{"compound": "K2SiF6", "space_group": "Fm-3m", "system": "+1% biaxial strain in the (111) plane", "experiment": "unstrained K2SiF6 (Fm-3m): volume = 14.99 Å³/atom (diffraction)", "method": "PET-MAD-S 1.6+D3(BJ) (machine-learned potential)", "average volume per atom [Å^3/atom]": 14.3}
{"compound": "monoclinic F3 Mg1 N3 Pt3", "space_group": "Pm", "system": "ε_biax = -2% in the (001) plane", "method": "PET-MAD-S 1.6 (machine-learned potential)", "average volume per atom [Å^3/atom]": 13.1}
{"compound": "tetragonal O6 Sr2 V1 Zr1", "space_group": "P4/mmm", "system": "ε_biax = +1.5% in the (001) plane", "method": "PBE", "average volume per atom [Å^3/atom]": 13.3}
{"compound": "cubic rhodium triantimonide", "space_group": "Im-3", "system": "ε_biax = +1.2% in the (001) plane", "experiment": "unstrained RhSb3 (Im-3): volume = 24.59 Å³/atom (diffraction)", "method": "revTPSS", "average volume per atom [Å^3/atom]": 25.2}
{"compound": "tetragonal In1 Se2 Tl1", "space_group": "I4/mcm", "system": "ε_biax = +1.5% in the (001) plane", "experiment": "unstrained In1 Se2 Tl1 (I4/mcm): volume = 27.90 Å³/atom (diffraction)", "method": "LDA", "average volume per atom [Å^3/atom]": 25.2}
{"compound": "orthorhombic C4 Ta3 V1", "space_group": "Pmmm", "method": "PET-OMAD-S (machine-learned potential)", "average volume per atom [Å^3/atom]": 10.5}
{"compound": "monoclinic Ag5 Cu1 Sn2", "space_group": "Pm", "system": "+1% uniaxial deformation along [010]", "method": "PET-OMat-S (machine-learned potential)", "average volume per atom [Å^3/atom]": 18.7}
{"compound": "RuNiBi2", "space_group": "P-3m1", "system": "+0.8% biaxial strain in the (0001) plane", "method": "vdW-DF2", "average volume per atom [Å^3/atom]": 23.4}
{"compound": "hexagonal titanium", "space_group": "P6/mmm", "experiment": "Ti (P63/mmc): volume = 17.64 Å³/atom (diffraction)", "method": "LDA", "average volume per atom [Å^3/atom]": 15.8}
{"compound": "tetragonal Cu2 Mg1", "space_group": "I4/mmm", "experiment": "Cu2 Mg1 (Fd-3m): volume = 14.42 Å³/atom (diffraction)", "method": "PBE", "average volume per atom [Å^3/atom]": 14.3}
{"compound": "trigonal C2 Si1 Zr1", "space_group": "P3m1", "system": "12% unlike-species pairs, P3m1 ordering", "method": "PBEsol", "average volume per atom [Å^3/atom]": 13.1}
{"compound": "tetragonal Cl1 Mg1 P1 V1", "space_group": "P4/mmm", "system": "ε_biax = -1.5% in the (001) plane", "method": "PBE", "average volume per atom [Å^3/atom]": 17.3}